Calculated properties

## ilmenite-type CdTiO3, -2% equibiaxial strain in (0001)
MACE-MPA-0 (machine-learned potential) results
average volume per atom: 12.0 Å³/atom
experiment: unstrained CdTiO3 (R-3): volume 11.85 Å³/atom (diffraction)

## Si2N2O in Cmc21, orthorhombic
HSE06@PBE results
computed Eg (direct): 6.397 eV

## ordered ReS0.5SeTe0.5 in P3m1, trigonal
GGA-PBEsol results
near-Fermi-level density of states (DOS, window half-width ≈ 0.2 eV): 0.721 states/eV per atom

## TiAsCl in P3m1, trigonal, -1% equibiaxial strain in (0001)
PET-OMAD-S+D3(BJ) (machine-learned potential) results
average volume per atom: 18.2 Å³/atom

## AlTiO3 in P3m1, trigonal, using the AlYO3 cell parameters
PBE+D3(BJ) results
net magnetic moment μ: 0.19 μB/atom

## HfSiO4 in F-43m
GLLB-SC results
computed Eg (direct): 9.486 eV

## MgAl2O4 spinel
GGA-PBEsol results
wavenumber of the lowest-lying optical phonon at the Brillouin zone centre (negative if imaginary): 254.4 1/cm
one-third of the trace of the high-frequency dielectric tensor: 3.084
direction-averaged n(0): 1.756
optical birefringence (extraordinary minus ordinary): 0.000
experiment: electronic permittivity 3 (square of refractive index), refractive index 1.72 (cubic spinel, ceramic)

## Co4N in Pm-3m, cubic, NM calculation
r2SCAN+rVV10 results
remark: doubtful: it includes the strain energy of another functional's geometry
energy relative to the ferromagnetically initialized state: 509.6 meV per Co atom

## Mg2Te3O8 in C2/c, monoclinic
HSE06@PBE results
computed band gap: 4.74 eV

## Pb5SnS4Se2 in C2/m, monoclinic, [010] axis strained uniaxially by +1.5%
r²SCAN results
hole effective mass (harmonic mean over directions): 0.145 m_e

## InGaSbAs in R3m
GGA-PBE results
ΔEf: -0.12 eV per atom

## Ti2CSi in Pmmn
LAK results
near-Fermi-level density of states (DOS, window half-width ≈ 0.2 eV): 0.331 states/eV per atom